PBEsol gives Zr₈CN [Fm3̄m] (remark: without LO-TO splitting) a highest zone-center phonon of 534 cm⁻¹. PET-OMat-S (machine-learned potential) predicts that Na₄In₂PSb [Amm2] (fixed Na₄Ag₂PSb cell) (remark: without LO-TO splitting) has a highest zone-center phonon of 237 cm⁻¹. PET-MAD-S 1.6 (machine-learned potential) predicts that ScInN₂ [R3̄m] (remark: without LO-TO splitting) has a highest zone-center phonon of 607 cm⁻¹. PBEsol predicts that HfGeO₄ [I4̄m2] (remark: without LO-TO splitting) has a highest zone-center phonon of 734 cm⁻¹. HISS predicts that TiSiC₂ [R3m] (remark: without LO-TO splitting) has a highest zone-center phonon of 876 cm⁻¹. PBEsol predicts that CsKRb₂Li₄Te₄ [I4mm] (-1.5% equibiaxial strain in (001)) (remark: without LO-TO splitting) has a highest zone-center phonon of 327 cm⁻¹. r²SCAN gives Ba2SiO4 [Fddd] (remark: without LO-TO splitting) a highest zone-center phonon of 875 cm⁻¹. When Ba2SiO4 (Pnma) is measured, the highest zone-centre phonon is 910 cm⁻¹ (powder, Raman). Tersoff (force field) predicts that SiGe₇ [P4̄m2] (under 8 GPa) (remark: without LO-TO splitting) has a highest zone-center phonon of 479 cm⁻¹. PBEsol predicts that VIr2Rh [P4/mmm] (+1% biaxial strain in the (110) plane) (remark: without LO-TO splitting) has a highest zone-center phonon of 215 cm⁻¹. PBEsol predicts that NaCaLuH6 [P-6] (at 5 GPa) (remark: without LO-TO splitting) has a highest zone-center phonon of 1303 cm⁻¹. PBEsol gives Ba₄GeP [P4/mmm] (applied [110]–[001] shear of +3.6%) (remark: without LO-TO splitting) a highest zone-center phonon of 191 cm⁻¹. LDA gives ScZn2 [P6/mmm] (-1% biaxial strain in the (0001) plane) (remark: without LO-TO splitting) a highest zone-center phonon of 268 cm⁻¹.